Compound	Symmetry	System	Method	Remark	Result	measured
(100) KLiS surface	P4/nmm, no. 129	4.3 Å thick film	TM	doubtful: it includes the strain energy of another functional's geometry	surface energy 0.44 J/m²	-
(100) UPS surface	P4/nmm, no. 129	14.8 Å thick film	DFT-HSE06	-	calculated band gap 0.00 eV	bulk UPS (P4/nmm): band gap = 0 eV (metallic, no gap)
WFe$_4$Zn	F$\bar{4}$3m, no. 216	neutral V$_\text{Zn}$ center, 24-atom simulation cell	r2SCAN+rVV10	-	density of states within about 0.4 eV of the Fermi level 0.597 states/eV per atom; spin polarisation near the Fermi level 14.91 %; net spin moment of the cell 29.33 μB; largest spin moment on one atom 2.295 μB	-
Sc$_2$In$_3$GaN$_6$	P3m1, no. 156	Hg$_\text{In}$ center (site 1 of 3), substituted fraction x = 1/9	LAK	-	calculated widest gap near the Fermi level 1.573 eV; calculated gap between filled and empty levels 0.000 eV	-
(11$\bar{2}$0) Ta$_4$SnC$_2$P surface	P$\bar{6}$m2, no. 187	4.9 Å thick film	DFT-PBEsol	-	density of states within about 0.2 eV of the Fermi level 0.568 states/eV per atom	-
Rh$_5$GaS$_8$	F222, no. 22	neutral Ga$_\text{Rh}$ center (6-fold site), 28-atom simulation cell	DFT-HSE06	-	density of states within about 0.4 eV of the Fermi level 0.163 states/eV per atom	-
CoPt$_3$Se$_8$	R$\bar{3}$m, no. 166	Pd$_\text{Pt}$ center, 16.7% Pd substitution	r2SCAN+rVV10	-	density of states within about 0.4 eV of the Fermi level 0.355 states/eV per atom	-
TaNb$_{14}$Mo	P4/mmm, no. 123	neutral V$_\text{Nb}$ center (site 2 of 5), 32-atom simulation cell	DFT-PBEsol	-	density of states within about 0.4 eV of the Fermi level 1.237 states/eV per atom	-
Mn$_6$Ge$_2$P	P$\bar{6}$2m, no. 189	-	DFT-PBEsol	doubtful: it relaxed to a cell whose proportions differ from the given one's by over 8%	magnetic moment 1.03 μB per atom	-
(001) YCo$_4$Sn$_6$ surface	I$\bar{4}$2m, no. 121	4.6 Å thick film	DFT (LDA)	-	density of states within about 0.2 eV of the Fermi level 0.769 states/eV per atom	-
BaIr$_2$Sn$_2$	P4/nmm, no. 129	-	DFT-PBEsol	-	density of states within about 0.2 eV of the Fermi level 0.588 states/eV per atom; shear modulus (Hill average) 34.13 GPa; Young's modulus (Hill average) 92.72 GPa; elastic constant C11 148.6 GPa; elastic constant C12 85.19 GPa; elastic constant C13 90.19 GPa	-
La2Ir4CuAs3	P-4m2	neutral As interstitial, 30-atom cell, from the pure elements	DFT-PBEsol	-	formation energy 2.60 eV	-